First-principles data

formula & space group & system & theory & remark & result & expt. \\
\hline
ordered Ga$_{0.5}$Al$_{0.5}$Sb & Pmc2$_1$ & - & PBE & - & volume 30.1 Å³ per atom & - \\
Ag2CuNiAu4Sn4 & C2/m & - & LDA & doubtful: it includes the strain energy of another functional's geometry & formation energy -0.05 eV per atom & - \\
Zr$_2$CSi & Pmc2$_1$ & neutral $\mathrm{H_{i}}$, 32-atom cell, from the pure elements & PBEsol & - & formation energy 0.05 eV & - \\
MgZnO2 & Pmn21 & (100) surface, 8.3 Å film & PBE+D3(BJ) & doubtful: it includes the strain energy of another functional's geometry & surface energy 1.56 J/m² & - \\
Mo$_2$CoS$_4$(100) surface & C2/m & 16.6 Å film & PBEsol & - & work function 3.89 eV & - \\
NaCl-type hafnium carbide(001) surface & - & 11.6 Å film & PBE & - & work function 4.14 eV & HfC (Fm-3m): work function = 4.63 eV \\
LaAu & Cmcm & - & PBEsol & - & density of states within about 0.4 eV of the Fermi level 0.819 states/eV per atom & - \\
Nb$_4$NiSn & P4/mcc & - & LAK & - & density of states within about 0.4 eV of the Fermi level 0.819 states/eV per atom & - \\